Simulation summary

Task: estimate the DFT-r2SCAN result for a neutral P antisite on the Ge site in tetragonal GeP (supercell of 32 atoms).
Answer: density of states within about 0.4 eV of the Fermi energy 0.223 states/eV per atom

Q: What does SevenNet-l3i5 (machine-learned potential) give for Cs6AgAu3I2 (C2)?
A: The highest Γ-point phonon frequency of the simulation cell is 60.17 cm-1 and the energy relative to the composition-weighted average of Cs3Au2I and Cs3Ag2I in their C2/c forms is -1.783 meV per atom.

Task: estimate the SevenNet-0 (machine-learned potential) result for the (11-20) surface of β-USi2 (P6/mmm) (8.0 Å film).
Answer: specific surface energy 1.17 J/m2

Q: What does DFT-r2SCAN give for a substitutional Cd impurity at the Al site in ScAu2Al (Fm-3m) (1-in-8 replacement)?
A: The substitution energy is 0.32 eV.

Q: What does DFT-r2SCAN give for a neutral Ni antisite on the Mn site in MnFe2PtNi2 (Pmmm) (supercell of 36 atoms) (remark: doubtful)?
A: The average nearest-neighbor outward relaxation at the defect site is -0.032 Å and the maximum host-atom displacement Δr_max is 0.099 Å.

Q: What does PET-OMat-S (machine-learned potential) give for Cd3Hg2S4Te (Imm2)?
A: The Hill-averaged shear modulus GH is 14.66 GPa, the polycrystalline Young's modulus (Hill) is 39.86 GPa, the isotropic Poisson ratio (VRH) is 0.360, the aggregate compressional wave velocity VP is 3.390 km/s, the S-wave velocity of the polycrystalline material is 1.586 km/s and the Debye temperature from elastic constants is 174.4 K.

Q: What does DFT-r2SCAN give for a substitutional Ni impurity at the Cu site in stannite Cu2ZnGeS4 (1-in-10 replacement)?
A: The net spin magnetisation per cell is 1 μ_B and the largest on-site spin moment is 0.769 μ_B.

Task: estimate the N12-SX result for Y2ZnSnN4 (Pm).
Answer: calculated energy band gap 1.20 eV

Task: estimate the DFT-r2SCAN result for CaFeO2Br (C2/m).
Answer: crystallographic density Dx 3.980 g/cm^3, mean nearest-neighbor separation 2.212 Å, lattice parameter a 10.21 Å, unit cell dimension b 3.856 Å, c 9.057 Å and conventional unit cell angle β 103.3 deg

Task: estimate the TPSS result for Mg2SSe(100) (Pmmn) (slab thickness = 5.6 Å) (remark: doubtful: it includes the strain energy of another functional's geometry).
Answer: specific surface energy 1.01 J/m2

Task: estimate the optPBE-vdW result for Ag2Ga2SO3 (C2) (remark: doubtful: it includes the strain energy of another functional's geometry).
Answer: energy relative to the composition-weighted average of AgGaS2 and AgGaO2 in their I-42d forms 8.156 meV per atom

Q: What does PET-OMat-S (machine-learned potential) give for Nb substituting for Ta in TaNi9Sb2 (P4/mmm) (1 in 4)?
A: The substitution energy is 0.38 eV.

Q: What does DFT-HSE06 give for a neutral O vacancy (next to 1 Te) in Ba2La2CoTe2O12 (R-3) (38-atom cell)?
A: The calculated largest gap near EF is 2.914 eV, the calculated energy of the lowest unoccupied state relative to the highest occupied state is 2.914 eV, the net spin magnetisation per cell is 6 μ_B and the largest on-site spin moment is 2.698 μ_B.

Task: estimate the DFT-r2SCAN result for a substitutional Li impurity at the Mg site (site 1 of 2) in Mg3Pt12Ag (P4/mmm) (1-in-6 replacement).
Answer: density of states within about 0.4 eV of the Fermi energy 0.731 states/eV per atom

Task: estimate the DFT-HSE06 result for P substituting for As (6-fold site) in CuAs3O8 (C2/m) (1 in 12).
Answer: calculated largest gap near EF 1.298 eV and calculated energy of the lowest unoccupied state relative to the highest occupied state 1.298 eV

Task: estimate the BEEF-vdW result for a neutral Ga-site vacancy (site 1 of 3) in Ga3AlAsSb3 (P1) (32-atom host supercell, chemical potentials taken from the elemental phases) (remark: doubtful: it includes the strain energy of another functional's geometry).
Answer: formation energy 1.92 eV

Q: What does DFT-HSE06 give for Fe3Co2Ni(11-20) (P3m1) (slab thickness = 7.3 Å) (remark: not the ground state; doubtful: it includes the strain energy of another functional's geometry)?
A: The specific surface energy is 1.45 J/m2.

Q: What does DFT-r2SCAN give for a substitutional Ta impurity at the Ru site in Ru2Al3 (I4/mmm) (1-in-10 replacement)?
A: The density of states within about 0.4 eV of the Fermi energy is 0.258 states/eV per atom.

Task: estimate the DFT-HSE06 result for Hf5Fe4Zn(110) (P4/mmm) (slab thickness = 8.8 Å).
Answer: density of states within about 0.2 eV of the Fermi energy 0.556 states/eV per atom

Experiment gives NaLiTe (Pnma) a volume of 25.07 Å³/atom (diffraction).
Q: What does DFT-r2SCAN give for NaLiTe (P4/nmm)?
A: The average volume per atom is 25.0 Å3/atom.

Task: estimate the DFT-r2SCAN result for a neutral Ag vacancy in Co4Ni3Ag (P2/m) (32-atom cell).
Answer: density of states within about 0.4 eV of the Fermi energy 0.921 states/eV per atom, spin polarization around the Fermi energy -70.18 %, net spin magnetisation per cell 39.18 μ_B and largest on-site spin moment 2.078 μ_B

Q: What does r²SCAN+D3(BJ)-ATM+SOC give for CaMgAg4Au (I-4m2)?
A: The average volume per atom is 19.3 Å3/atom.

Q: What does PET-OMat-S (machine-learned potential) give for Nb4GeSe8 (F-43m)?
A: The lowest optical phonon frequency at Γ (imaginary shown as negative) is 32.29 cm-1.

As measured, bulk MgF2 (P42/mnm) has a band gap of 12.4 eV (reflectance).
Task: estimate the HISS result for the (110) surface plane of sellaite (MgF2) (slab thickness = 13.1 Å).
Answer: calculated energy band gap 9.46 eV

Q: What does DFT-HSE06 give for a (100) surface slab of LaAg4Al2 (roughly 10 angstroms thick, using the ordered phase's crystallographic axes, outermost silver atoms replaced by lithium)?
A: The calculated energy band gap is 0.00 eV.

Q: What does TASK give for KIrSe2 (R-3m)?
A: The directionally averaged hole effective mass (harmonic mean) is 0.851 mₑ.

Task: estimate the DFT-HSE06 result for a neutral C-site vacancy (site 2 of 2) in V8GaC4 (P-1) (supercell of 26 atoms).
Answer: density of states within about 0.4 eV of the Fermi energy 0.500 states/eV per atom

Task: estimate the PET-OMat-S (machine-learned potential) result for FeW3 (Fm-3m).
Answer: formation energy 0.22 eV/atom

Q: What does DFT-HSE06 give for SrCaMgAsSb(100) (Cmc21) (slab thickness = 9.0 Å)?
A: The calculated min. direct gap is 1.148 eV.

Task: estimate the rMGGAC result for CsRbLiSb (P21/m).
Answer: median of the optical transition energies 3.673 eV

Task: estimate the revTPSS result for a sheet of BSe (Fmm2) (2 layers) (remark: doubtful: the result may owe much to the strain of another method's geometry).
Answer: calculated energy band gap 2.35 eV

In the lab, undoped LiCoPO4 (Pnma) shows an optical gap of 4.6 eV (powder, main absorption edge in diffuse reflectance).
Q: What does r²SCAN50 give for a neutral Co antisite on the Li site in LiCoPO4 (C2/c) (supercell of 42 atoms) (remark: doubtful)?
A: The calculated largest gap near EF is 6.113 eV.